Computed values

1. V4O7 [P-1]: PBE0 (remark: in its own antiferromagnetic order) total magnetic moment per atom 0.00 Bohr magnetons per atom
2. spinel zinc thiochromite [Fd3̄m, #227]: r²SCAN+D3 (remark: D3 may have made this false) total magnetic moment per atom 0.86 Bohr magnetons per atom; vs measured: saturation moment per atom 0.8571 μB (single crystal, in a saturating field, 1.5 K, pulsed-field magnetisation)
3. barium manganese fluoride [Cmc2₁, #36]: HSEsol (remark: in its own antiferromagnetic order) total magnetic moment per atom 0.00 Bohr magnetons per atom
4. Na₂Ti₂As₂O [I4/mmm, #139]: BLYP (remark: in its own antiferromagnetic order) total magnetic moment per atom 0.00 Bohr magnetons per atom
5. alpha-manganese arsenide [P6₃/mmc, #194]: B3LYP total magnetic moment per atom 2.00 Bohr magnetons per atom; vs measured: saturation moment per atom 1.7 μB (NiAs type, extrapolated to 0 K, magnetization)
6. BaEu2ZnO5 [Pnma]: r²SCAN+D4 total magnetic moment per atom 1.33 Bohr magnetons per atom
7. cobalt fluoride [P4₂/mnm, #136]: PBEsol (remark: in its own antiferromagnetic order) total magnetic moment per atom 0.00 Bohr magnetons per atom
8. 1T-vanadium diselenide [P3̄m1, #164]: BEEF-vdW total magnetic moment per atom 0.34 Bohr magnetons per atom
9. TiMn₂ Laves phase: rVV10 total magnetic moment per atom 0.00 Bohr magnetons per atom
10. EuVO4 [I41/amd]: revPBE total magnetic moment per atom 1.00 Bohr magnetons per atom
11. GdCd₄O(BO₃)₃ [Cm, #8]: r²SCAN+D3 (remark: in its own antiferromagnetic order) total magnetic moment per atom 0.00 Bohr magnetons per atom
12. rutile-type osmium dioxide: rev-vdW-DF2 total magnetic moment per atom 0.00 Bohr magnetons per atom
13. cubic cobalt diselenide: r²SCAN+D3 total magnetic moment per atom 0.33 Bohr magnetons per atom
14. nickel phosphorus trisulfide [C2/m, #12]: r²SCAN0 (remark: in its own antiferromagnetic order) total magnetic moment per atom 0.00 Bohr magnetons per atom
15. C40 VSi2 [P6422]: r²SCAN+rVV10 total magnetic moment per atom 0.06 Bohr magnetons per atom
16. Ni₂ZrAl [Fm3̄m, #225]: revTPSS total magnetic moment per atom 0.00 Bohr magnetons per atom
17. AlB2-type CrB2 [P6/mmm]: vdW-DF-cx (remark: in its own antiferromagnetic order) total magnetic moment per atom 0.00 Bohr magnetons per atom
18. GaV₄S₈ [F4̄3m, #216]: HSE06+D3 total magnetic moment per atom 0.54 Bohr magnetons per atom; vs measured: saturation moment per atom 0.062 μB
19. hcp Sc [P63/mmc]: optB86b-vdW total magnetic moment per atom 0.00 Bohr magnetons per atom
20. B2 iron monoaluminide: PBEsol total magnetic moment per atom 0.34 Bohr magnetons per atom
21. B2 nitinol: BLYP total magnetic moment per atom 0.00 Bohr magnetons per atom
22. Th3P4-type Nd₃Te₄: vdW-DF2 (remark: 4f moments left out) total magnetic moment per atom 0.00 Bohr magnetons per atom
23. CsTi₃Bi₅ [P6/mmm, #191]: B3LYP total magnetic moment per atom 0.00 Bohr magnetons per atom
24. EuPd₂Si₂ [I4/mmm, #139]: r²SCAN0 (remark: in its own antiferromagnetic order) total magnetic moment per atom 0.00 Bohr magnetons per atom